Ir2Ru in Immm was studied in LDA, where its mean atomic volume equals 13.6 Å³/atom. Au1 Pd2 Zn3 in P4/mmm (at 2.5 GPa) was studied in AM05, where its mean atomic volume equals 14.0 Å³/atom. Within PBEsol, W in Im-3m (+1.5% uniaxial strain along [110]) is found to have a mean atomic volume of 15.8 Å³/atom. Measurements on unstrained W (Im-3m) find a volume of 15.85 Å³/atom (diffraction). Within MACE-MPA-0 (machine-learned potential), Be1 S1 Se4 Zn4 in R3m is found to have a mean atomic volume of 21.8 Å³/atom.